Q: What does DFT-PBEsol give for Al substituting for Sn in CoSn2 [I4/mcm] (1 in 16)?
A: The lattice parameter a is 6.253 Å, the unit cell dimension c is 5.362 Å, the average distance from the impurity site to the 15 nearest atoms is 3.074 Å and the lattice volume change on a per-atom basis is -1.486 %.

Task: estimate the DFT-PBEsol result for Cd replacing Ag in Pt2ZnAg [P4/mmm] (1 in 8).
Answer: lattice parameter a 3.966 Å, unit cell dimension c 3.809 Å, average distance from the impurity site to the 12 nearest atoms 2.785 Å and lattice volume change on a per-atom basis 0.325 %

Q: What does DFT-PBE give for orthorhombic PtSi?
A: The lattice parameter a is 5.661 Å, the unit-cell edge length b is 3.625 Å and the unit cell dimension c is 5.998 Å.
As measured, PtSi (Pnma) has a = 5.595, b = 3.603, c = 5.932 Å (diffraction, on the paper's own axes).

Q: What does DFT-PBEsol give for w-InN?
A: The lattice parameter a is 3.539 Å, the unit cell dimension c is 5.716 Å, the ρ is 6.901 g/cm³, the mean nearest-neighbour (NN) spacing is 2.157 Å and the mean interatomic distance between indium and its 4 nearest neighbouring atoms is 2.159 Å.
In experiments on it, a = 3.533, c = 5.693 Å (hexagonal) and the density is 6.88 g/cm³.

Task: estimate the DFT-PBEsol result for CoPd [P3m1].
Answer: lattice parameter a 2.645 Å and unit cell dimension c 16.79 Å

Q: What does DFT-PBEsol give for Nb replacing Ta (3-fold site) in TaVH [Cm] (25% Nb)?
A: The lattice parameter a is 9.127 Å, the unit-cell edge length b is 6.387 Å, the unit cell dimension c is 6.278 Å, the average distance from the impurity site to the 3 nearest atoms is 2.058 Å and the lattice volume change on a per-atom basis is -0.100 %.

Task: estimate the DFT-PBE result for Ni replacing Ti (site 1 of 2) in BaSr2Ti3O9 [P-3m1] (16.7% Ni).
Answer: lattice parameter a 5.591 Å, unit cell dimension c 6.827 Å, average distance from the impurity site to the 6 nearest atoms 1.933 Å and lattice volume change on a per-atom basis -1.763 %

Q: What does DFT (r2SCAN) give for Bi substituting for Ge (next to 4 Ge) in Ge2Si [I-4m2] (1 in 20)?
A: The lattice parameter a is 3.979 Å, the unit cell dimension c is 16.91 Å, the average distance from the impurity site to the 4 nearest atoms is 2.705 Å and the lattice volume change on a per-atom basis is 2.540 %.

Q: What does DFT-PBEsol give for Li replacing Zn in Zn2GaAl3O8 [R-3m] (1 in 4)?
A: The lattice parameter a is 5.727 Å, the unit cell dimension c is 14.28 Å, the average distance from the impurity site to the 4 nearest atoms is 1.965 Å and the lattice volume change on a per-atom basis is -0.526 %.

Q: What does DFT-PBE give for O3-NaTiO2 [R-3m]?
A: The lattice parameter a is 2.995 Å, the unit cell dimension c is 16.67 Å, the ρ is 3.955 g/cm³, the mean nearest-neighbour (NN) spacing is 2.153 Å and the minimum interatomic distance is 2.080 Å.
Measurements on it find a = 3.037, c = 16.26 Å (powder XRD).

Task: estimate the DFT-PBEsol result for Sn replacing In in In2Al2S5O [C2] (25% Sn).
Answer: lattice parameter a 10.76 Å, unit-cell edge length b 6.179 Å, unit cell dimension c 6.413 Å, average distance from the impurity site to the 6 nearest atoms 2.626 Å and lattice volume change on a per-atom basis 1.358 %

Q: What does DFT (r2SCAN) give for Si substituting for As in GaAlAsSb [Pmm2] (1 in 8)?
A: The lattice parameter a is 4.177 Å, the unit-cell edge length b is 4.174 Å, the unit cell dimension c is 5.931 Å, the average distance from the impurity site to the 4 nearest atoms is 2.440 Å and the lattice volume change on a per-atom basis is -0.167 %.

Q: What does PBE+D3(BJ) give for Cu2STe [P4mm]?
A: The lattice parameter a is 3.679 Å and the unit cell dimension c is 5.414 Å.

Q: What does DFT-PBEsol give for Mg2AlInP2O10 [P2_1]?
A: The lattice parameter a is 5.602 Å, the unit-cell edge length b is 10.65 Å and the unit cell dimension c is 7.202 Å.

Task: estimate the DFT (r2SCAN) result for Y2PtZn [P4/mmm].
Answer: lattice parameter a 3.538 Å and unit cell dimension c 6.993 Å

Q: What does rev-vdW-DF2 give for 1T-GeI2?
A: The lattice parameter a is 4.244 Å, the unit cell dimension c is 6.898 Å, the ρ is 5.038 g/cm³, the mean nearest-neighbour (NN) spacing is 3.018 Å and the mean layer spacing is 6.899 Å.
Experimentally, it has a = 4.249, c = 6.833 Å (hexagonal, single crystal).

Q: What does DFT (LDA) give for Nb2W3Mo2 [C2/m]?
A: The lattice parameter a is 9.966 Å, the unit-cell edge length b is 3.146 Å, the unit cell dimension c is 7.060 Å, the ρ is 14.09 g/cm³, the mean nearest-neighbour (NN) spacing is 2.713 Å and the conventional-cell β is 98.25 degrees.

Task: estimate the DFT (r2SCAN) result for HfZr2TiO8 [C222].
Answer: lattice parameter a 5.575 Å, unit-cell edge length b 10.43 Å and unit cell dimension c 5.582 Å

Task: estimate the DFT-PBE result for Ge3Si13 [Cm].
Answer: lattice parameter a 12.95 Å, unit-cell edge length b 3.909 Å and unit cell dimension c 13.53 Å

Q: What does DFT-PBEsol give for Hf replacing Y in Ce2YO3 [P-3m1] (1 in 4)?
A: The lattice parameter a is 3.396 Å, the unit cell dimension c is 8.508 Å, the average distance from the impurity site to the 6 nearest atoms is 2.212 Å and the lattice volume change on a per-atom basis is -1.537 %.

Task: estimate the rVV10 result for PtMo3Se8 [Pmm2].
Answer: lattice parameter a 3.386 Å, unit-cell edge length b 13.06 Å and unit cell dimension c 5.908 Å

Task: estimate the PBE+D3(BJ) result for ScSbSTe2 [R3m].
Answer: lattice parameter a 3.998 Å, unit cell dimension c 28.71 Å, ρ 5.692 g/cm³, mean nearest-neighbour (NN) spacing 2.810 Å and mean layer spacing 9.569 Å

Task: estimate the DFT (r2SCAN) result for Ba2YInTe5 [P21].
Answer: lattice parameter a 4.570 Å, unit-cell edge length b 14.31 Å and unit cell dimension c 10.49 Å

Task: estimate the DFT-PBEsol result for TaNb2C3 [I4/mmm].
Answer: lattice parameter a 3.141 Å, unit cell dimension c 13.34 Å, ρ 10.16 g/cm³, mean nearest-neighbour (NN) spacing 2.209 Å and minimum interatomic distance 2.205 Å

Task: estimate the DFT-PBEsol result for C replacing N (next to 2 Sc and 4 Y) in YScN2 [C2/m] (25% C).
Answer: lattice parameter a 11.07 Å, unit-cell edge length b 3.318 Å, unit cell dimension c 5.811 Å, average distance from the impurity site to the 6 nearest atoms 2.405 Å and lattice volume change on a per-atom basis 2.633 %

Q: What does DFT-PBE give for Zn replacing Ni (site 1 of 2) in Pt2Ni3 [C2/m] (1 in 18)?
A: The lattice parameter a is 8.271 Å, the unit-cell edge length b is 3.747 Å, the unit cell dimension c is 5.862 Å, the average distance from the impurity site to the 12 nearest atoms is 2.659 Å and the lattice volume change on a per-atom basis is 0.591 %.

Task: estimate the DFT (r2SCAN) result for AlSc2N3 [I4/mmm].
Answer: lattice parameter a 3.119 Å, unit cell dimension c 13.01 Å, ρ 4.169 g/cm³, mean nearest-neighbour (NN) spacing 2.087 Å and minimum interatomic distance 2.062 Å

Task: estimate the DFT-PBEsol result for Sc2GeSiO7 [Cm] (remark: doubtful).
Answer: lattice parameter a 6.478 Å

Task: estimate the DFT-PBEsol result for F replacing N (next to 3 Ti and 3 Zr) in HfZrTiN3 [P3m1] (1 in 12).
Answer: lattice parameter a 3.147 Å, unit cell dimension c 7.688 Å, average distance from the impurity site to the 6 nearest atoms 2.364 Å and lattice volume change on a per-atom basis 1.328 %

Q: What does DFT (r2SCAN) give for Li substituting for Sn (next to 4 S and 2 Se) in Pb3Sn3S5Se [Cm] (16.7% Li)?
A: The lattice parameter a is 13.78 Å, the unit-cell edge length b is 4.201 Å, the unit cell dimension c is 11.86 Å, the average distance from the impurity site to the 6 nearest atoms is 2.893 Å and the lattice volume change on a per-atom basis is -5.475 %.

Task: estimate the DFT-PBEsol result for B replacing Si in Ge7Si [R3] (1 in 4).
Answer: lattice parameter a 9.638 Å, unit cell dimension c 5.961 Å, average distance from the impurity site to the 4 nearest atoms 2.126 Å and lattice volume change on a per-atom basis -2.809 %

Task: estimate the DFT-PBEsol result for Se replacing F (site 3 of 3) in Ba2HF3 [R3m] (1 in 12).
Answer: lattice parameter a 4.412 Å, unit cell dimension c 22.38 Å, average distance from the impurity site to the 4 nearest atoms 2.937 Å and lattice volume change on a per-atom basis 6.768 %